We ran DFT (LDA) on Fe substituting for In (next to 2 N and 2 P) in In3NP2 in I-4m2 (1 in 15) (remark: doubtful: the moment doesn't fit the electron count, so bands are partly filled on this k-mesh) and found that its calculated ε(lowest unoccupied) − ε(highest occupied) is 0.000 eV.

When FeS2Tl in C2/m, No. 12 is calculated with DFT-PBEsol (remark: not the ground state; doubtful), the cell volume per atom is 20.7 A^3/atom. In experiments on it, the volume is 23.69 Å³/atom (diffraction).

When a Rh-on-Cu substitution (next to 8 Cu) in β1-AlCu3 (1/24 substitution) is calculated with TM, the electronic density of states near the Fermi level (within about 0.4 eV) is 0.272 states/eV per atom.

When an Ag-on-Zn substitution in CdHgS4Zn2 in P-42m, No. 111 (1/8 substitution) is calculated with DFT-HSE06 (remark: doubtful: it includes the strain energy of another functional's geometry), the ΔE_sub is 2.80 eV.

We ran DFT-HSE06 on the (110) surface of Al3Ti2 in P4/m, No. 83 (slab thickness = 17.7 Å) (remark: doubtful: it includes the strain energy of another functional's geometry) and found that its surface energy γ is 2.42 J m-2.

When the (001) surface of Bi3Te2Se2 in C2/m (14.8 Å film) is calculated with r2SCAN+D4, the electronic density of states near the Fermi level (within about 0.2 eV) is 0.365 states/eV per atom.

We ran optPBE-vdW on a neutral Np vacancy in NpSi2 in C2/c (24-atom cell) and found that its electronic density of states near the Fermi level (within about 0.4 eV) is 1.686 states/eV per atom, its spin polarization P close to the Fermi level is 8.09 %, its total magnetization of the cell is 4.013 μ_B and its largest local spin magnetic moment μ_spin is 3.570 μ_B.

When the (100) surface of Mg3Rh2Zn4 in C2/m, No. 12 (slab thickness = 4.2 Å) is calculated with DFT-r2SCAN, the vacuum work function is 4.03 eV.

We ran DFT (LDA) on F6InRh in C2/m, No. 12 (remark: doubtful: it includes the strain energy of another functional's geometry) and found that its heat of formation is -2.11 eV per atom.

We ran WC on the (010) surface of GaInTe3 in P21/c, No. 14 (slab thickness = 8.1 Å) and found that its ionization potential (IP) is 5.38 eV.

We ran BEEF-vdW on the (110) surface of CrCs4Te4 in I-42m, No. 121 (slab thickness = 5.3 Å) (remark: doubtful: it includes the strain energy of another functional's geometry) and found that its surface energy γ is 0.24 J m-2.

We ran DFT-r2SCAN on the (010) surface of Hf2O8TiW in Cmm2, No. 35 (slab thickness = 10.1 Å) (remark: doubtful) and found that its spin polarization P close to the Fermi level is 98.28 % and its largest local spin magnetic moment μ_spin is 0.522 μ_B.

We ran DFT-r2SCAN on a neutral Ir-on-Ge antisite defect in CuGeIrS4 in Imma, No. 74 (28-atom supercell) and found that its average outward displacement of the defect's nearest neighbors is -0.051 Å and its maximum atomic displacement in the host lattice is 0.069 Å.

When MgSc2B6 in P6/mmm is calculated with PET-OMat-S (machine-learned potential), the cell volume per atom is 9.9 A^3/atom.

We ran DFT-r2SCAN on an As-on-Si substitution (site 13 of 13) in CGe2Si13 in Cm, No. 8 (1/39 substitution) and found that its ΔE_sub is 0.16 eV.

When the (110) surface of N2STe2Y4 in C2/m, No. 12 (slab thickness = 11.1 Å) is calculated with DFT-PBEsol, the surface energy γ is 0.80 J m-2.

When CdHg3SeS3 in R3m is calculated with Stillinger-Weber (force field), the bulk modulus is 63 GPa.

We ran PET-OMat-S (machine-learned potential) on the neutral Pt vacancy (next to 7 Ag and 5 Pt) in Ag5Pt7 in P2/m, No. 10 (24-atom host supercell, Pt-rich regime) and found that its energy of formation is 0.86 eV.

We ran r2SCAN+rVV10 on the neutral O vacancy (next to 2 Cu and 1 Ru) in CuO4Ru in Pnc2, No. 30 (24-atom cell, chemical potentials of the pure elements) and found that its energy of formation is 1.67 eV.

We ran DFT-PBEsol on Ag3MnPt5 in Imm2, No. 44 and found that its cell volume per atom is 15.3 A^3/atom.

When a (110) slab of Ir8Mg (parent-cubic {100} orientation, thickness of about 12 Å, with replacement of the outermost iridium by ruthenium) is calculated with DFT-HSE06, the calculated band-gap energy is 0.00 eV.

When a neutral Mg-on-La antisite defect in double perovskite GeLa2MgO6 (30-atom supercell) is calculated with WC, the total magnetization of the cell is 1 μ_B and the largest local spin magnetic moment μ_spin is 0.135 μ_B.

When a Pd-on-Ga substitution in corundum-type Ga2O3 (1/16 substitution) is calculated with DD-RSH-CAM, the calculated width of the largest electronic gap close to E_F is 4.298 eV, the calculated ε(lowest unoccupied) − ε(highest occupied) is 4.298 eV, the total magnetization of the cell is 1 μ_B and the largest local spin magnetic moment μ_spin is 0.684 μ_B. Experimentally, undoped Ga2O3 (α, corundum, R-3c) has a band gap of 5.1 eV.

When CoInAgCu2 in Cmcm is calculated with TM, the electronic density of states near the Fermi level (within about 0.4 eV) is 0.456 states/eV per atom, the spin polarization P close to the Fermi level is -28.52 % and the largest local spin magnetic moment μ_spin is 1.669 μ_B.